Simulation summary

At the r²SCAN+rVV10 level, VW3Se8 (Pmm2) (ε_biax = -1.5% in the (010) plane, all other strains zero) shows a density of states within about 0.4 eV of the Fermi energy of 0.286 states/eV per atom.

According to PBEsol, TiCuFeAl (F-43m) has a lowest optical-branch frequency at the BZ center (negative for an imaginary mode) of 171.1 1/cm.

According to r²SCAN+rVV10, ordered SnMoS1.5Se2.5 (P3m1) has a volume per atom of 22 Å³ per atom.

At the MGGAC level, Ti3NbO8 (Cmmm) shows a density of states within about 0.4 eV of the Fermi energy of 0.551 states/eV per atom, a near-E_F spin polarization of 67.77 % and a largest on-site spin moment of 0.406 Bohr magnetons.

At the WC level, NaCrSe2 (P-3m1) (external pressure of 3 GPa) shows a largest on-site spin moment of 2.751 Bohr magnetons, a magnetocrystalline anisotropy energy (positive for an easy axis) of 0.004 meV atom⁻¹, a MCA energy density (+ easy axis, − easy plane) of 0.035 MJ/m³ and an orbital magnetic moment of the most magnetic element of 0.002 Bohr magnetons. Experiment gives NaCrSe2 (R-3m) at ambient pressure an ordered moment of 2.3 μB (for Cr, neutron diffraction).

At the SevenNet-l3i5 (machine-learned potential) level, SmLuSi (I4/mmm) shows a Hill shear modulus of 24.08 GPa, a Young's modulus (Voigt–Reuss–Hill average) of 64.79 GPa, a single-crystal elastic constant C11 of 88.56 GPa, a single-crystal elastic constant C12 of 57.65 GPa, a single-crystal elastic constant C13 of 51.70 GPa and a single-crystal elastic constant C33 of 138.8 GPa.

At the PBEsol level, YNi2Zn (Pmma) shows a volume per atom of 16 Å³ per atom.

According to r²SCAN+rVV10, orthorhombic CsPbBr3 (Pnma) (ε_biax = -1.5% in the (010) plane, all other strains zero) has a hole effective mass m_h* harmonically averaged over directions of 1.429 m₀. As measured, unstrained CsPbBr3 (Pnma) has a hole mass of 0.24 m_e (single crystal, angle-resolved photoelectron spectroscopy).